Calculated properties

We ran r²SCAN+U on CaLaMnWO6 in #7 and found that its computed band gap is 1.59 eV.
Experimentally, LaMnAsO (P4/nmm) has an ordered moment of 3.34 μB (tetragonal, powder, for Mn, 2 K, neutron diffraction). We ran r²SCAN on ZrCuSiAs-type LaMnAsO in P4/nmm and found that its largest atomic moment is 3.91 μB, its magnetisation is 0.00 T and its lead of parallel spins over the best other order is -475 meV per magnetic atom.
In experiments on BAs (F-43m), the band gap is 1.81 eV (cubic). We ran DD-RSH-CAM with spin-orbit coupling on c-BAs and found that its computed band gap is 1.73 eV.
When beta-HgCrO4 is calculated with HSE06, the computed least direct gap is 2.70 eV and the computed band gap with spin-orbit coupling is 2.66 eV.
We ran G0W0 from r²SCAN on RbF3 in #19 (start: r²SCAN) and found that its least direct gap by G0W0 from r2SCAN is 7.08 eV and its excess of the least direct gap over the band gap by G0W0 from r2SCAN is 0.05 eV.
We ran r²SCAN+rVV10 on a (001) slab of ErBiCl6 in #5 and found that its surface energy is 0.08 J/m².
We ran r²SCAN on V4InAlC2 in #187 and found that its bulk modulus is 174 GPa.
We ran HSE06 on kesterite Ag2ZnSnS4 and found that its volume is 23.3 Å³ per atom.
When PN2H in #19 is calculated with strained cells' levels (r²SCAN, without spin-orbit coupling), the holes' deformation potential is 1.0 eV.
We ran r²SCAN+rVV10 on Mg2In2SeS4 in P-3m1 and found that its density is 3.91 g/cm³, its energy above competing phases is 55 meV/atom and its cohesive energy is 3.78 eV/atom.
We ran r²SCAN+rVV10 on MgNi2Sn in Fm-3m and found that its bulk modulus is 134 GPa.
When a (112) slab of Y2Ni2Ga in #71 (no spin) is calculated with r²SCAN, the work function is 3.50 eV.
We ran r²SCAN+D4 on Ta8Al in #148 and found that its volume is 17.8 Å³ per atom.
When SrReN3 in #15 is calculated with r²SCAN+rVV10, the density is 6.33 g/cm³, the energy above competing phases is 25 meV/atom and the cohesive energy is 5.58 eV/atom.
When a (0001) slab of Cr2Te3 in #163 is calculated with r²SCAN, the work function is 4.68 eV.
We ran Boltzmann equation in the hybrid HSE06 on Cu2CdSiTe2Se2 in #42 (temperature: 300) and found that its mean lattice thermal conductivity at 300 K by the Boltzmann equation in HSE06 is 3.02 W/(m K), its lattice thermal conductivity in its worst direction at 300 K by the Boltzmann equation in HSE06 is 2.63 W/(m K), its ratio of the best direction's lattice thermal conductivity to the worst's at 300 K by the Boltzmann equation in HSE06 is 1.29, its mean width of the phonons, as a share of their frequency, at 300 K by the Boltzmann equation in HSE06 is 3.00 % and its share of the lattice thermal conductivity that is tunnelling between modes at 300 K by the Boltzmann equation in HSE06 is 3.00 %.
When NbMoTe4 in #187 is calculated with r²SCAN+rVV10 (remark: the magnetic order is undecided), the net moment is 0.00 μB per atom.
When Ti6GaSb in Amm2 is calculated with r²SCAN, the density is 5.81 g/cm³, the energy above competing phases is 13 meV/atom, the cohesive energy is 4.57 eV/atom and the states at Fermi level is 0.52 per eV per atom.
When a (001) slab of α-NbO(PO4) is calculated with r²SCAN, the ionization potential is 9.14 eV.
We ran r²SCANh on Cd2Zn2Te3Se in #5 and found that its computed band gap is 1.83 eV.
We ran r²SCAN on AlZr4N3 in #194 and found that its shear modulus is 123 GPa and its Young's modulus is 304 GPa.
We ran r²SCAN+DMFT at 600 K with no U on the anions, paramagnetic, from the conductivity under 0.5 eV on Ti5CN4 in #12 (double counting: following, bands: r2scan, kelvin: 600, wavelength: 5000) and found that its plasma energy of the conductivity under 0.5 eV by DMFT is 6.31 eV.
We ran r²SCAN on Fe5Ni2 in #166 and found that its energy of formation is -0.02 eV per atom.
We ran r²SCAN+rVV10 on SrIn12O19 in #194 and found that its density is 6.80 g/cm³, its energy above competing phases is 81 meV/atom and its cohesive energy is 4.66 eV/atom.
We ran derived from AMSET without the carriers' screening of phonons (r²SCAN's bands fitted to HSE06's, with spin-orbit coupling), and from the phonons' Boltzmann equation (r²SCAN) on CuBe2GaTe4 in #82 (temperature: 600, bands: hse06, carriers: holes, doping: 19) and found that its peak figure of merit with holes at 600 K for the lattice scaled from 300 K is 0.152.
When Mn4RhS8 in R3m is calculated with r²SCAN, the largest atomic moment is 3.97 μB, the magnetisation is 0.24 T, the size of the spin polarisation at Fermi level is 100 % and the lead of parallel spins over the best other order is -7 meV per magnetic atom.
We ran PBEsol+DMFT at 600 K with no U on the anions on Fe2O(BO3) warwickite in #14 (remark: with a gap that is probably too wide) and found that its photon energy at which an insulator's absorption reaches 5 per μm by DMFT is 4.0 eV, its absorption coefficient at 633 nm by DMFT is 0.0 per μm, its reflectance at 633 nm by DMFT is 9 %, its gap of the paramagnet in DMFT's optics is 2.8 eV and its solar absorptance of a 200 nm film by DMFT is 1.7 %.
We ran HSE06 on BaSbTe3 in P212121 and found that its computed least direct gap is 1.13 eV.
We ran r²SCAN on Y3AlS6 in #58 and found that its computed band gap is 1.16 eV.
When ZnGa2O4 (Fd-3m) is measured, the refractive index is 2.074 (spinel, single crystal, at 300 nm, ellipsometry). We ran an independent-particle absorption spectrum (r²SCAN, shifted to HSE06's gap) on spinel ZnGa2O4 in #227 (gap: HSE06, wavelength: 589, thickness: 500) and found that its computed height of the onset of absorption above the band gap is 0.21 eV, its refractive index at 589 nm is 1.90 and its birefringence at 589 nm is 0.000.
We ran r²SCAN on the (001) surface of Pd5Te2 in C2/m and found that its work function is 4.86 eV.
When Er2Cu9Ti12O36 in P-3 is calculated with r²SCAN+U, the density is 5.67 g/cm³ and the energy above competing phases is 13 meV/atom.